Computed values

1. HfNbF6 [Fm-3m]: PBEsol+SOC (remark: doubtful: a missing or small moment may come from starting with too little spin, or none) mean density of states in a window of roughly ±0.2 eV centred on EF 1.217 states/eV per atom
2. MoSiC₂ [P6₃mc]: r²SCAN mean density of states in a window of roughly ±0.2 eV centred on EF 0.310 states/eV per atom
3. ordered Sn₀.₅Ge₀.₅ [F4̄3m], +1.5% (001) biaxial strain: GFN1-xTB (tight binding) atomic volume 28.6 Å³/atom
4. IrLa₂Ca [R3m], under 4 GPa pressure: r²SCAN (remark: without LO-TO splitting) highest phonon wavenumber at q = 0 (without LO–TO splitting) 151 cm^-1
5. chalcopyrite zinc germanium nitride: PET-OMat-S (machine-learned potential) E_form -0.24 eV/atom
6. CaNaAs [F4̄3m]: mBEEF atomic volume 27.5 Å³/atom
7. LaTe₂ (lanthanum ditelluride) [C2/m], uniaxial ε_[100] = +1.5%, ε⊥ = 0: GGA-PBEsol calculated minimum direct band gap 0.883 eV
8. FeCaSrBaO₅ [Imm2]: GGA-PBEsol maximum first-shell bond length around barium 2.889 Å
9. Rh2O3(II)-type indium oxide, -1.5% (010) biaxial strain: PBE0-1/3 (remark: without LO-TO splitting) highest phonon wavenumber at q = 0 (without LO–TO splitting) 661 cm^-1 [lab value: unstrained In2O3 (cubic bixbyite, Ia-3): highest zone-centre phonon 636.2 cm⁻¹ (single crystal, 10 K, Raman spectroscopy)]
10. MgGeN₂ (magnesium germanium nitride) [I4̄2d]: GGA-PBEsol hole effective mass (harmonic mean over directions) 0.535 m0, G_Hill 79.39 GPa, E_VRH 203.8 GPa, elastic modulus C11 246.7 GPa, elastic modulus C12 101.9 GPa, elastic modulus C13 137.0 GPa
11. Al₃Ru [Pm3̄n]: HSE06 calculated Eg 0.00 eV
12. Pd₂W [Immm]: GGA-PBEsol bulk modulus B0 271 GPa